Computed values

According to PBEsol, LN-type ZnSnO3 has a lattice parameter a of 5.286 Å, a lattice constant c of 14.03 Å, a D_calc of 6.812 g/cm^3 and an average nearest-neighbor distance of 2.009 Å. Measurements on ZnSnO3 (R3c) find a = 5.262, c = 14.003 Å (powder). At the PBEsol level, NbCo (space group Pm-3m, cubic) (+0.5% [111] uniaxial strain) shows a lattice parameter a of 3.036 Å, a D_calc of 9.011 g/cm^3, an average nearest-neighbor distance of 2.625 Å, a d_min(Nb–first shell) of 2.625 Å, a d_max from Nb to its first coordination shell of 2.641 Å and an average transverse strain of -0.190 %. According to PBE+D3(BJ), ordered WS1.5Se0.5 (space group Pmn21, orthorhombic) has a lattice parameter a of 3.184 Å, a b lattice parameter of 12.35 Å, a lattice constant c of 5.509 Å, a D_calc of 8.318 g/cm^3 and an average nearest-neighbor distance of 2.428 Å. At the PBE+U level, ZnBi2MnO6 (space group R3) shows a lattice parameter a of 5.610 Å and a lattice constant c of 13.89 Å. According to LDA, rhombohedral LaAlO3 (space group R-3c) has a lattice parameter a of 5.309 Å, a lattice constant c of 12.95 Å, a D_calc of 6.741 g/cm^3, an average nearest-neighbor distance of 2.002 Å, a d_min(Al–first shell) of 1.882 Å and a d_max from Al to its first coordination shell of 1.882 Å. In the lab, LaAlO3 (R-3c) shows a = 3.78 Å (perovskite) and a density of 6.51 g/cm³ (rhombohedral perovskite). According to PBEsol, ordered Cd0.25Hg0.75Te (space group P-4m2, tetragonal) has a lattice parameter a of 4.618 Å, a lattice constant c of 12.92 Å, a D_calc of 7.378 g/cm^3, an average nearest-neighbor distance of 2.816 Å, a d_min(Cd–first shell) of 2.812 Å and a d_max from Cd to its first coordination shell of 2.812 Å. According to PBE, fcc Co has a lattice parameter a of 3.525 Å, a D_calc of 8.940 g/cm^3 and an average nearest-neighbor distance of 2.492 Å. When it is measured, a = 3.55 Å (fcc, 298 K) and the density is 8.7 g/cm³ (α, fcc, high-temperature phase). At the PBE level, AuSbBiBr (space group P3m1, trigonal) (under an applied pressure of 2 GPa) shows a lattice parameter a of 3.978 Å, a lattice constant c of 24.13 Å, a D_calc of 9.156 g/cm^3, an average nearest-neighbor distance of 2.951 Å and a mean Bi-site bond distance (CN = 6) of 3.006 Å. At the PBE+U level, RbNa2MnO3 (space group Pnma, orthorhombic) shows a lattice parameter a of 6.638 Å, a b lattice parameter of 6.482 Å and a lattice constant c of 10.43 Å. At the r²SCAN level, RuO2 (space group Pa-3, cubic) (under an applied pressure of 6 GPa) shows a lattice parameter a of 4.808 Å, a D_calc of 7.951 g/cm^3, an average nearest-neighbor distance of 1.969 Å and a mean O-site bond distance (CN = 4) of 2.095 Å. In the lab, RuO2 (Pa-3) at ambient pressure shows a = 4.859 Å (time-of-flight neutron powder diffraction). In the lab, RuO2 (rutile, P42/mnm) at ambient pressure shows a density of 6.97 g/cm³. According to r2SCAN+D3(BJ), ordered InSe0.5S0.5 (space group Pm, monoclinic) has a lattice parameter a of 6.826 Å, a b lattice parameter of 3.945 Å, a lattice constant c of 16.72 Å, a D_calc of 5.027 g/cm^3, an average nearest-neighbor distance of 2.555 Å and a conventional unit-cell parameter β of 90.53 °. At the PBEsol level, La2MnAlO6 (space group P4/mmm, tetragonal) (under an applied pressure of 8 GPa) shows a lattice parameter a of 3.769 Å, a lattice constant c of 7.477 Å, a D_calc of 7.127 g/cm^3, an average nearest-neighbor distance of 2.024 Å, a d_min(Mn–first shell) of 1.884 Å and a d_max from Mn to its first coordination shell of 1.899 Å. At the PBE+U level, Sr4Mn2TlO9 (space group Fmm2, orthorhombic) shows a lattice parameter a of 5.464 Å, a b lattice parameter of 29.88 Å and a lattice constant c of 5.504 Å. At the PBEsol level, Nb2O5 (space group Pmm2, orthorhombic) (+0.5% isotropic strain within the (010) plane) shows a lattice parameter a of 3.827 Å, a b lattice parameter of 7.291 Å, a lattice constant c of 6.215 Å, a D_calc of 5.091 g/cm^3, an average nearest-neighbor distance of 1.920 Å and a d_min(Nb–first shell) of 1.884 Å. Experiment gives unstrained Nb2O5 (monoclinic) a density of 4.6 g/cm³. According to PBEsol, ordered CuSe0.5Te0.5 (space group P-6m2, hexagonal) (+1.6% [0001] uniaxial strain) has a lattice parameter a of 3.975 Å, a lattice constant c of 5.309 Å, a D_calc of 7.628 g/cm^3, an average nearest-neighbor distance of 2.598 Å, a d_min(Te–first shell) of 2.679 Å and a d_max from Te to its first coordination shell of 2.679 Å. According to PBE, Cu2AlGaO4 (space group P-3m1) (-1% biaxial strain in the (0001) plane) has a lattice parameter a of 2.919 Å, a lattice constant c of 11.54 Å, a D_calc of 5.614 g/cm^3, an average nearest-neighbor distance of 1.898 Å, a d_min(Al–first shell) of 1.940 Å and a d_max from Al to its first coordination shell of 1.940 Å.